When Ba₂InPuO₆ [Fm3̄m, #225] is calculated with DFT (r2SCAN), the density is 7.76 g/cc, the signed distance to the hull of all other phases (positive above) is -49 meV/atom and the cohesive energy Ec is 5.54 eV per atom.

When CsAuHg [Pnma] is calculated with DFT (r2SCAN), the density is 8.95 g/cc, the signed distance to the hull of all other phases (positive above) is -7 meV/atom, the cohesive energy Ec is 1.84 eV per atom and the density of states at the Fermi energy is 0.22 per eV per atom.

We ran a learned potential, at 300 K with vibrations, on a structure that the potential relaxed and DFT didn't on Na2CrF4 [P21/c] and found that its finite-temperature volume V at 300 K (MLIP, vibrations included) is 12.89 A^3/atom. Experiment gives it a volume of 12.92 Å³/atom (diffraction).

When Ca₂CrVO₆ [Ima2, #46] is calculated with r2SCAN+U, the enthalpy of formation is -2.84 eV per atom.

We ran r2SCAN+rVV10 on beta-NaFeO₂ and found that its magnetic moment is 0.00 μ_B/atom. Experiment gives NaFeO2 (R-3m) a saturation moment per atom of 1.25 μB (in a saturating field, pulsed-field magnetization to 25 T).

When Mn₂PtTe₃I₂ [P3̄m1, #164] is calculated with r2SCAN+rVV10, the V/N is 29.8 A^3/atom.

When Nb₃SiTe₆ [Pc, #7] is calculated with r2SCAN+rVV10, the density is 6.77 g/cc, the signed distance to the hull of all other phases (positive above) is 2 meV/atom, the cohesive energy Ec is 4.58 eV per atom and the density of states at the Fermi energy is 0.36 per eV per atom. As measured, Nb3SiTe6 (orthorhombic, Pnma) has a density of 6.991 g/cm³ (single crystal, calculated from X-ray cell).

When Ba₂Mg₁₄Cd₃ [R3̄m, #166] is calculated with DFT (r2SCAN), the enthalpy of formation is -0.14 eV per atom.